Simulation summary

B20 PtAl in P213 by optB86b-vdW => formation energy -1.04 eV atom⁻¹ [measured: formation enthalpy = -47.95 kcal/mol (298 K)]
cesium hexafluorohafnate in P-3m1 by r2SCAN0 => formation energy -3.80 eV atom⁻¹
lanthanum copper oxytelluride in P4/nmm by HSE06+D3 => formation energy -2.12 eV atom⁻¹
Li2SO4·H2O in P21 by PBE => formation energy -1.64 eV atom⁻¹ [measured: formation enthalpy = -411.57 kcal/mol for Li2SO4(H2O) (298 K)]
Na₂SrGeS₄ in R3c by revPBE => formation energy -1.15 eV atom⁻¹
empressite (AgTe) by r2SCAN0 => formation energy -0.16 eV atom⁻¹
gamma-Ag2WO4 in Fd-3m by r2SCAN => formation energy -1.39 eV atom⁻¹ [measured: Ag2WO4 (phase not stated): formation enthalpy = -221.2 kcal/mol (298 K)]
alpha-tungsten monoboride by r2SCANh => formation energy -0.39 eV atom⁻¹ [measured: formation enthalpy = -0.369 eV/atom (298 K)]
InAlP2 in I-42d by r2SCAN => formation energy -0.56 eV atom⁻¹
Sr₂CdGe₂OS₆ in P-42₁m by revPBE+D3 => formation energy -1.28 eV atom⁻¹
perovskite YTiO₃ by r2SCAN => formation energy -3.54 eV atom⁻¹
EuIrGe₃ in I4mm by r2SCAN => formation energy -0.65 eV atom⁻¹
K2EuGeSe5 in P21/c by RPBE (remark: it relaxed far from the starting structure) => formation energy -0.98 eV atom⁻¹
O'3-sodium nickelate in C2/m by r2SCAN+U => formation energy -1.36 eV atom⁻¹
cubic perovskite potassium niobium oxide by rev-vdW-DF2 => formation energy -2.71 eV atom⁻¹ [measured: KNbO3 (orthorhombic perovskite, Amm2): formation enthalpy = -1336 kJ/mol (powder, 298 K, oxide melt solution calorimetry with thermochemical cycle)]
Heusler Rh₂MnGe by r2SCAN+D3 => formation energy -0.60 eV atom⁻¹
α-disodium tetraborate by r2SCAN+D3 => formation energy -2.54 eV atom⁻¹ [measured: formation enthalpy = -777.7 kcal/mol (298 K, crystalline)]
strontium hafnate in Pnma by r2SCAN+D3 => formation energy -3.70 eV atom⁻¹ [measured: formation enthalpy = -426.26 kcal/mol, or -3.6969 eV/atom (298 K)]